Compound	Space group	experiment	Functional	Remark	Result
Br5 Cl1 Eu3	Imm2	-	r2SCAN+U, with Eu²⁺ and U = 5 eV	-	position of the lowest unoccupied 4f level (r2SCAN+U) 11.2 eV; highest filled 4f level in r2SCAN+U 0.8 eV
Cs1 F2 Li1	C2/c	volume 17.88 Å³/atom (diffraction)	r²SCAN	-	mean atomic volume 17.8 Å3/atom
CaCO3	P21/m	-	PBE	-	magnetic moment 0.00 μB/atom
Cd2 Y1	P4/mmm	-	r²SCAN	-	modulus of rigidity 19 GPa; Young's modulus (Y) 51 GPa
Ge2 Li3 Ni4	P-3m1	-	r²SCAN	-	formation energy from the elements -0.29 eV per atom
Rb1 Sb1 Se2	P21/c	-	r2SCAN+rVV10	the crystal is unstable	energy required to release solid Se 0.56 eV per atom
Cs1 Se2 Ti2	I4/mmm	-	r²SCAN	-	site magnetic moment (max.) 0.92 μ_B; saturation magnetisation μ_0M_s 0.00 T; abs(P(E_F)) 0.0 %; energy advantage of parallel spin alignment over the best alternative arrangement -20 meV per magnetic atom
LiGdO2	Pnma	-	r²SCAN	-	energy advantage of parallel spin alignment over the best alternative arrangement -4.3 meV per magnetic atom
Cu1 In1 La1	P-62m	-	r²SCAN	-	bulk modulus B 66 GPa
Cu1 Rb1 Se1	Cmcm	-	r²SCAN	-	magnetic moment 0.00 μB/atom
Cd2 Ge1 Se4	I-4	-	HSEsol	-	magnetic moment 0.00 μB/atom
Br3 Cu1 Rb1	Pm-3m	-	PBEsol	-	formation energy from the elements -0.89 eV per atom
Li2BaEuSb2	P-3m1	-	r²SCAN	-	mean atomic volume 29.1 Å3/atom
Co3 Ni2 Pt4 V3	I-4m2	-	r²SCAN	-	site magnetic moment (max.) 1.94 μ_B; saturation magnetisation μ_0M_s 0.37 T; abs(P(E_F)) 55 %; energy advantage of parallel spin alignment over the best alternative arrangement 21.5 meV per magnetic atom
Cd1 Hg1 O2	Cm	-	r²SCAN	-	theoretical min. direct gap 0.77 eV
Ge1 Se1 V6	Pm-3	-	PBE	-	mass density 7.13 g/cm³; decomposition energy ΔE_d (compound minus competing phases) 12 meV per atom; cohesive energy 5.17 eV per atom; DOS(E_F) 0.48 per eV per atom